[HSE06] Li2NbS3 (P-1): computed least direct gap = 1.19 eV, computed band gap with spin-orbit coupling = 1.07 eV
[HSE06] HgO (P3221): computed least direct gap = 2.60 eV, computed band gap with spin-orbit coupling = 2.41 eV, computed least direct gap with spin-orbit coupling = 2.61 eV; vs expt.: HgO (Pnma): band gap 2.19 eV (powder, photoconductivity)
[r2SCAN+rVV10] UCeCs2Se6 (Fm-3m): computed least direct gap = 0.38 eV, computed band gap with spin-orbit coupling = 0.11 eV
[r2SCAN+U] MnCeCsO3 (Cmcm): computed least direct gap = 1.07 eV